Simulation summary

When the (100) surface of In2BAlN4 in I-4 (11.4 Å film) is calculated with r²SCAN, the ionisation energy is 5.24 eV.
When an atomically thin sheet of Al2TeSe is calculated with PBEsol (remark: doubtful), the ionisation energy is 5.20 eV.
We ran r²SCAN on the (010) surface of Ga3AsSb2 in Imm2 (6.3 Å film) and found that its ionisation energy is 5.02 eV.
We ran PBE+D3(BJ) on the (100) surface of theta-alumina (5.7 Å film) and found that its ionisation energy is 7.15 eV.
When a (11-20)-cut slab of thallium bismuth telluride (about 11 Å thick, with Sc for the outermost Bi) is calculated with PBEsol, the ionisation energy is 4.60 eV.
We ran r²SCAN on the (001) surface of Nb2HfO6 in P42/mnm (17.9 Å film) (remark: doubtful: the cells may differ in a second way, such as a distortion that only some of them made, so their differences needn't come from the stated change) and found that its ionisation energy is 4.18 eV.
We ran r²SCAN on the (110) surface of rock salt barium sulfide (13.7 Å film) and found that its ionisation energy is 3.99 eV. Experiment gives BaS (cubic, Fm-3m) an ionisation energy of 4.9 eV (298 K, photoelectric threshold).
When an atomically thin sheet of ScSbTe3 in P2/m (3 layers) is calculated with LDA, the ionisation energy is 5.38 eV.
When the (110) surface of lithium zinc phosphide in F-43m (10.2 Å film) is calculated with PBE+D3(BJ), the ionisation energy is 4.15 eV.
We ran rev-vdW-DF2 on a sheet of rucklidgeite (PbBi2Te4) in R-3m (2 layers) and found that its ionisation energy is 5.20 eV.
When the (001) surface of monoclinic hafnium oxide (7.9 Å film) is calculated with LDA, the ionisation energy is 7.52 eV.
When the (100) surface of columbite titanium dioxide (9.2 Å film) is calculated with HSE03, the ionisation energy is 8.67 eV. In experiments on TiO2 (anatase, I41/amd), the ionisation energy is 7.3 eV (valence band maximum relative to vacuum).
When an atomically thin sheet of NbMo2ReS8 in Pm (2 layers) is calculated with PBE+D3(BJ) (remark: doubtful), the ionisation energy is 5.18 eV.
We ran r²SCAN on the (10-10) surface of wurtzite indium antimonide in P6_3mc (4.0 Å film) and found that its ionisation energy is 5.03 eV. Experimentally, InSb (F-43m) has an ionisation energy of 4.9 eV.
We ran HSEsol on an atomically thin sheet of ScSbSTe2 in Cm (1 layer) (remark: doubtful) and found that its ionisation energy is 5.33 eV.
We ran PBEsol on the (110) surface of monoclinic gallium oxide (6.0 Å film) (remark: doubtful: the cells may differ in a second way, such as a distortion that only some of them made, so their differences needn't come from the stated change) and found that its ionisation energy is 7.31 eV.
We ran HSE06@PBE on the (010) surface of β-sodium aluminate (7.1 Å film) and found that its ionisation energy is 7.04 eV.
When the (001) surface of tetragonal scheelite bismuth vanadate (8.7 Å film) is calculated with PBEsol, the ionisation energy is 7.20 eV.
When an atomically thin sheet of alpha-germanium selenide (4 layers) is calculated with r²SCAN, the ionisation energy is 4.72 eV. Measurements on GeSe (orthorhombic layered, Pnma) find an ionisation energy of 5.48 eV (XPS).
We ran HSE06@PBE on the (001) surface of zinc metasilicate in C2/m (11.0 Å film) and found that its ionisation energy is 9.07 eV.
When the (110) surface of zinc-blende ZnS in F-43m (7.6 Å film) is calculated with HSE06+D3(BJ), the ionisation energy is 6.77 eV. Experiment gives it an ionisation energy of 7.5 eV ((110) face, photoemission).
When a sheet of 3R-MoS2 in R3m (5 layers) is calculated with PBE+D3(BJ) (remark: doubtful), the ionisation energy is 5.30 eV. As measured, MoS2 (2H monolayer, P63/mmc) has an ionisation energy of 6.02 eV (monolayer, UPS).
When a Ga dopant on a Ge site (Ga_{Ge}) (site 2 of 2) in a sheet of GeAsSe (1 in 8) is calculated with r2SCAN+D3(BJ), the ionisation energy is 5.89 eV.
We ran PBEsol+D3(BJ) on an atomically thin sheet of 1T-tin diselenide (1 layer) and found that its ionisation energy is 5.99 eV.
When the (10-10) surface of hexagonal cesium cadmium bromide (20.5 Å film) is calculated with TPSS, the ionisation energy is 5.92 eV.
We ran PBEsol on the (100) surface of rutile GeO2 in P42/mnm (11.1 Å film) and found that its ionisation energy is 8.38 eV.
When the (001) surface of Mg4ZnO5 in Immm (14.8 Å film) is calculated with PBEsol+D3(BJ), the ionisation energy is 4.30 eV.
When the (11-20) surface of In2AlPSb2 in P3m1 (8.7 Å film) is calculated with LDA, the ionisation energy is 5.01 eV.
When the (11-20) surface of AuInSeTe in R3m (6.8 Å film) is calculated with rev-vdW-DF2, the ionisation energy is 5.00 eV.
When the (100) surface of zirconium silicon selenide in P4/nmm (7.2 Å film) is calculated with PBEsol, the ionisation energy is 4.70 eV.
We ran LDA on the (11-20) surface of InAlSb2 in P3m1 (4.5 Å film) and found that its ionisation energy is 5.36 eV.
We ran HSE06+D3(BJ)-ATM on the (111) surface of cubic silver oxide (8.0 Å film) and found that its ionisation energy is 5.46 eV.